- Sc2SeS2 [No. 12]: HSE06 calculated band gap Eg 1.41 eV
- TaAl2ZnS6 [No. 26]: r2SCAN+rVV10 calculated band gap Eg 0.00 eV
- RhRa2O5 [No. 62]: r2SCAN calculated band gap Eg 0.72 eV
- Mn2BaN2 [No. 143]: HSE06 calculated band gap Eg 0.06 eV
- Ir2FeMn3 [No. 38]: r2SCAN calculated band gap Eg 0.00 eV
- LiGdCl2 [P63/mmc]: HSE06 calculated band gap Eg 0.22 eV
- Y5Gd3O12 [No. 1]: HSE06 calculated band gap Eg 5.40 eV
- HgCuPCl [No. 2]: r2SCAN+rVV10 calculated band gap Eg 0.00 eV
- LiBC2O6 [I-42d]: HSE06 calculated band gap Eg 7.04 eV
- TiSe2 [No. 162]: r2SCAN+rVV10 calculated band gap Eg 0.00 eV; vs measured: TiSe2 (1T, normal state (1x1x1), P-3m1): band gap = 0.08 eV (300 K, ARPES)
- Al2Ti4N [No. 164]: SCAN calculated band gap Eg 0.00 eV
- ordered Ta0.5Nb0.5Os4 [No. 38]: r2SCAN calculated band gap Eg 0.00 eV
- Re(NH3)2O(OH)2·2H2O [C2]: HSE06 calculated band gap Eg 2.04 eV
- Al2Co [No. 65], no spin: r2SCAN calculated band gap Eg 0.00 eV
- BiIn2BaSb [No. 10]: r2SCAN+rVV10 calculated band gap Eg 0.21 eV
- GaZn2AsN4 [No. 121]: HSE06 calculated band gap Eg 2.62 eV
- CsMgB3F12 [No. 161]: r2SCAN calculated band gap Eg 8.90 eV
- Ru3NaO8 [No. 164]: r2SCAN calculated band gap Eg 0.00 eV
- Cs4OCNCl3 [No. 107]: r2SCAN calculated band gap Eg 4.91 eV
- PmTaBr8 [P-1]: r2SCAN+rVV10 (remark: 4f levels left out) calculated band gap Eg 2.12 eV
- SnAs4 [No. 88]: HSE06 calculated band gap Eg 0.00 eV
- NiBaTe3 [No. 11]: r2SCAN calculated band gap Eg 0.00 eV
- WZrS5 [No. 85]: r2SCAN+rVV10 calculated band gap Eg 1.10 eV
- ZnYON [No. 156]: HSE06 calculated band gap Eg 3.44 eV
- Al2HfN3 [Cmc21]: r2SCAN calculated band gap Eg 0.00 eV
- Ca2RuIn [R-3m]: r2SCAN calculated band gap Eg 0.00 eV
- C20H2O10N20Se18 [No. 2]: r2SCAN+D4 calculated band gap Eg 1.00 eV
- Ag2HgSiTeS3 [Cm]: G0W0 with spin-orbit coupling calculated band gap Eg 1.20 eV
- alpha-Mg2C3: HSE06 calculated band gap Eg 2.42 eV
- YGe3N3 [No. 5]: r2SCAN calculated band gap Eg 0.00 eV
- Mo2O(PO4) [I41/amd]: r2SCAN+U calculated band gap Eg 1.42 eV
- Zn3Fe3As4 [No. 229]: r2SCAN+rVV10 calculated band gap Eg 0.00 eV